DFT results

We ran PET-OMat-S (machine-learned potential) on Ti4CoNiCu2 [P21/m] (2 + 2 superlattice) and found that its bulk modulus is 137 GPa.

We ran GGA-PBE on Ga₂Al₂Se₃S₃ [P1, No. 1] (2/2 SL) and found that its formation energy is -0.78 eV/atom.

We ran GGA-PBEsol on palladium cobalt silicide (PdCoSi₂) [Pmmn, No. 59] and found that its formation energy is -0.51 eV/atom.

We ran GGA-PBE on TaNbAsP [Pmn2₁, No. 31] (2/2 SL) and found that its density of states within about 0.4 eV of the Fermi level is 0.251 states/eV per atom.

When ordered Mg₀.₅Zn₀.₅O [P-4m2, No. 115] is calculated with PBE+D3(BJ), the calculated band gap is 2.08 eV. Measurements on Mg0.5Zn0.5O (alloy, P63mc) find a band gap of 4.5 eV (film).

When layered hexagonal AlN [P63/mmc] is calculated with GGA-PBEsol, the electron effective mass is 0.31 m_e.

We ran GGA-PBE on the V-Co-Cu-Al compound VCoCuAl [P4mm, No. 99] and found that its calculated band gap is 0.00 eV.

We ran r²SCAN+D3(BJ) on In₃GaTeSeS₂ [P3m1, No. 156] (3/3 SL) and found that its volume is 28.2 Å³/atom.